DFT results

Within GGA-PBEsol, N2 Zr3 (R-3m) is found to have a volume per atom of 14.2 A^3/atom. Within GW (G₀W₀@HSE06), In1 Sc1 Se2 (P6<sub>3</sub>/mmc) (+1% biaxial strain in the (0001) plane) is found to have a calculated minimum vertical band gap of 2.204 eV. Mg4 Pb1 Se5 (Imm2) (on the lattice of PbCd4Se5) was studied in DFT-LDA, where its calculated minimum vertical band gap equals 1.786 eV. Nb1 S8 Sn3 (P-3m1) was studied in mBEEF, where its calculated band gap equals 0.00 eV. Within GGA-PBEsol, Ba1 Ca1 Sr2 Zn1 (P4/mmm) is found to have a resistivity ρ at 300 K of 97.0 uOhm cm. Within DFT-LDA, ilmenite NiTiO3 (R-3) (+1.5% uniaxial strain along [1-100]) (remark: not the ground state) is found to have a net magnetization of 0.40 μB per atom. Experimentally, unstrained NiTiO3 (R-3) has a saturation moment per atom of 0.446 μB (in a saturating field, 1.5 K, pulsed-field magnetisation). As1 Ca2 Li1 Na1 P1 (Pmm2) (1 + 1 superlattice) was studied in B3PW91, where its calculated band gap equals 2.84 eV. Within optB88-vdW, Hf2Ge (I4/mcm) (+1% uniaxial strain along [110]) is found to have a volume per atom of 19.7 A^3/atom. Within vdW-DF3-opt1, Be1 Se1 Te3 Zn3 (Cm) is found to have a volume per atom of 25.2 A^3/atom. K1 Mg1 O2 Rb1 (I4mm) was studied in GGA-PBEsol, where its lowest zone-centre optic mode frequency (negative when imaginary) equals 48.68 cm^-1. Within r2SCAN meta-GGA, Pb5 Se6 Sn1 (P-31m) (remark: without LO-TO splitting) is found to have a maximum zone-center phonon frequency (no LO-TO splitting) of 147 cm^-1. F6 N1 S2 Sb1 (C2/m) (at 2 GPa) was studied in rVV10, where its lowest zone-centre optic mode frequency (negative when imaginary) equals 63.79 cm^-1. Within GGA-PBEsol, Au1 Ba1 Te3 Y1 (P2<sub>1</sub>/m) (remark: doubtful: the gap is so narrow that the bands may be inverted) is found to have a conduction-band effective mass of 0.36 m₀. Al1 As1 In1 P1 (Pmm2) was studied in PET-MAD-S 1.6 (machine-learned potential), where its κ<sub>l</sub>,avg (300 K) equals 27.70 W/m·K and its mean phonon thermal conductivity κ<sub>ph</sub> at room temperature, excluding phonon-isotope scattering equals 27.78 W/m·K. Within r2SCAN meta-GGA, Ga2 N1 P1 (P3m1) is found to have a density of 4.920 g cm⁻³, a ⟨d<sub>NN</sub>⟩ of 2.081 Å, an a-axis lattice constant of 3.524 Å, a c lattice constant of 11.58 Å and a mean distance between the phosphorus site and the 4 closest atoms of 2.272 Å. Within PBEsol+D3(BJ), Al4 As4 Ga2 N1 P1 (Cm) is found to have a calculated minimum vertical band gap of 0.273 eV.